Simulation summary

Compound, Space group, Case, Method, Result
Cd2GeSiAs4, No. 82, -, r2SCAN+rVV10, equilibrium crystal shape (ECS) elongation 1; particle flatness (Wulff model) 1.02; proportion of the equilibrium particle surface occupied by the dominant facet type 37 %; ⟨γ⟩_Wulff 0.78 J/m²; 5 nm particle formation energy -0.011 eV per atom; sphericity of the Wulff shape 0.95
Mn4Ni15Ga, No. 123, (1 0 1) facet, r²SCAN, surface energy γ 2.55 J/m²
NaGdSe2, No. 166, -, "PBEsol ΔSCF, scaled to measurement", est. first 4f-to-5d transition energy of Ce(III) in absorption 2.72 eV
Fe7Ni, No. 229, -, r²SCAN, ρ_calc 8.08 g/cm3; decomposition energy ΔEd (compound minus competing phases) 2 meV/atom; crystal binding energy relative to isolated atoms 4.71 eV per atom; DOS at EF 0.29 per eV per atom
CuTi16Sn3O40, No. 1, -, HSEsol, formation energy -2.86 eV per atom
ZnInAsSe, No. 31, elements: metals, r2SCAN+rVV10, lowest antisite pair formation energy 0.35 eV
U2Al3Si, No. 166, -, r²SCAN, current spin polarisation (positive for majority spin) 0.00 %; smallest principal plasma frequency 3.05 eV; largest plasma energy ħω_p along any direction 3.24 eV; ρλ 21.3 10⁻¹⁶ Ω m²; ρλ along the best axis 19.8 10⁻¹⁶ Ω m²; resistivity–mean free path product along the least favorable axis 22.1 10⁻¹⁶ Ω m²
BaFe2(PO4)2, No. 14, "element: O, face: (1 0 0)", r2SCAN+U, surface oxygen vacancy formation energy 4.23 eV
CaPb3Te4, R-3m, -, r²SCAN, ρ_calc 7.06 g/cm3; decomposition energy ΔEd (compound minus competing phases) 14 meV/atom; crystal binding energy relative to isolated atoms 3.30 eV per atom
K2Zn2O3, No. 14, -, HSE, computed Eg 3.15 eV
Sc4Mg3, No. 139, -, r2SCAN+rVV10, shear modulus G 27 GPa; Young's modulus 70 GPa
Ti7SiN8, No. 225, -, GGA-PBEsol, computed Eg 0.00 eV